First-principles data

Within LAK, hexagonal-diamond germanium (space group P63/mmc) (under biaxial strain of +3.6% in the (0001) plane) is found to have a volume per atom of 26 Å3/atom. When unstrained Ge (Fd-3m) is measured, the volume is 22.63 Å³/atom (298 K, diffraction).